First-principles data

## Hf2ZrSSe5 (space group Cm), -1% biaxial strain in the (001) plane
MACE-MPA-0+D3(BJ) (machine-learned potential) results
volume: 23.3 Å³/atom

## lanthanum scandate (LaScO$_3$) (space group R-3, rhombohedral)
GAM results
volume: 14.9 Å³/atom
lab value: LaScO3 (Pnma): volume 13.31 Å³/atom (diffraction)

## ordered Mg$_{0.5}$Hg$_{0.5}$S (space group I4$_1$/amd, tetragonal)
MACE-MPA-0 (machine-learned potential) results
volume: 20.6 Å³/atom

## IrYSi$_3$ (space group I4mm, tetragonal)
optB86b-vdW+U results
volume: 17.1 Å³/atom

## ZrSnCl$_6$ (space group R-3, rhombohedral), +1.6% uniaxial strain parallel to [0001]
HSE results
volume: 29.3 Å³/atom

## Mg$_3$Sr$_2$O$_5$ (space group Immm, orthorhombic)
HISS results
volume: 12.7 Å³/atom

## SrSbH (space group R3m, rhombohedral)
GGA-PBEsol results
volume: 25.2 Å³/atom

## BiKCsF$_6$ (space group P3m1, trigonal)
HSE results
volume: 19.7 Å³/atom

## AlB$_2$P$_3$ (space group P3m1, trigonal), at p = 4 GPa
SOGGA results
volume: 13.6 Å³/atom

## TiNb2CN2 (space group P3m1)
r2SCAN+rVV10 results
volume: 10.7 Å³/atom

## HfPdGe2 (space group P4/mmm)
HISS results
volume: 16.6 Å³/atom

## ordered Ga$_{0.4}$Al$_{0.6}$P (space group I-4m2, tetragonal)
GGA-PBEsol results
volume: 20.3 Å³/atom

## PtSnZrS$_6$ (space group Cm, monoclinic)
vdW-DF-C09 results
volume: 20.6 Å³/atom

## In4AlN5 (space group R3m), -3% uniaxial strain along [1-100]
GGA-PBEsol results
volume: 14.3 Å³/atom

## Cu3Al5 (space group P-6m2)
EAM (force field) results
volume: 15.0 Å³/atom

## In$_2$GaZnAu$_4$Ca$_2$ (space group C222, orthorhombic)
r²SCAN results
volume: 21.9 Å³/atom